First-principles data

Mn2Sr2OTe2F2 (space group I4/mmm), -0.5% [110] uniaxial strain; HSE06; total magnetic moment per atom 0.00 μ_B/atom
PbCdSSe (space group P3m1), lattice parameters set to CdHgSSe values; PBEsol (remark: without LO-TO splitting); ω_max(Γ) 320 cm-1
Ca2S5O (space group C2); Hartree-Fock (remark: doubtful: the cell and its end members may not have kept one structure); alloy formation enthalpy from the Aea2 parent compounds CaO3 and CaS3 25.15 meV/atom
InAl2YO6 (space group R-3); mBEEF; calculated bandgap energy 4.61 eV
iron palladium (FePd) (space group I41/amd), ε_biax = +1% in the (001) plane; HSE06; total magnetic moment per atom 1.84 μ_B/atom; vs expt.: unstrained FePd (disordered fcc, Fm-3m): saturation moment per atom 1.5 μB (298 K, atomically disordered)
ordered GaSb0.625As0.375 (space group I-4m2); r2SCAN; average volume per atom 26.5 Å³/atom
chlorine (Cl) (space group I4/m); rVV10 (remark: doubtful: two programs disagree under rVV10); wavenumber of the lowest-lying optical phonon at the Brillouin zone centre (negative if imaginary) -34.40 cm-1
CdCu2GeSe3Te (space group Cm); HSE06; calculated bandgap energy 0.81 eV
PtWZr6 (space group I4/mmm), at a pressure of 3 GPa; PBEsol; density of states within about 0.2 eV of the Fermi energy 1.053 states/eV per atom
GaAgPH (space group P3m1); LDA; calculated bandgap energy 0.00 eV
Sr2Bi2O2Te3 (space group C2/m); PBEsol; compression modulus 35 GPa
FeCu4S4 (space group I-42m); HSE06; formation energy from the elements -0.38 eV per atom
ordered CdSe0.25Te0.75 (space group P-4m2); r2SCAN; calculated bandgap energy 1.03 eV
CuZr2Y (space group P4mm); SCAN; density of states within about 0.2 eV of the Fermi energy 0.943 states/eV per atom; average Fermi velocity 2.487 10⁵ m/s
strontium thioaluminate (SrAl2S4) (space group I422), ε_biax = +0.8% in the (110) plane; r2SCAN; average volume per atom 23.9 Å³/atom
ZnHg2Cd2S5 (space group Cm); Stillinger-Weber (force field) (remark: without LO-TO splitting); ω_max(Γ) 426 cm-1
In3AlPNSb2 (space group Pm); MACE-MPA-0 (machine-learned potential); formation energy from the elements -0.10 eV per atom
BaZnO2 (space group Cmcm), +2% biaxial strain in the (010) plane; r2SCAN; average volume per atom 15.9 Å³/atom; vs expt.: unstrained BaZnO2 (P3121): volume 16.84 Å³/atom (diffraction)
AuCs3Cl2 (space group I4/mmm); mBEEF; average volume per atom 46.6 Å³/atom
CdO (space group F-43m); r2SCAN; orientation-averaged phonon thermal conductivity at room temperature 16.63 W/(m·K); average κL at room temperature (isotopically pure) 17.27 W/(m·K)
PdGeTe (space group F-43m); HISS+SOC; average volume per atom 21.9 Å³/atom
ordered Ba0.5Sr0.5Zn2 (space group Imm2); r²SCAN+D3(BJ)+SOC; formation energy from the elements -0.20 eV per atom
NiHg (space group Pm-3m), ε_biax = -2.25% in the (001) plane; HISS (remark: without LO-TO splitting); ω_max(Γ) 193 cm-1
silver aluminium selenide (AgAlSe2) (space group P-4m2), ε_biax = -1.2% in the (001) plane; PBEsol; average volume per atom 23.8 Å³/atom; vs expt.: unstrained AgAlSe2 (I-42d): volume 23.83 Å³/atom (diffraction)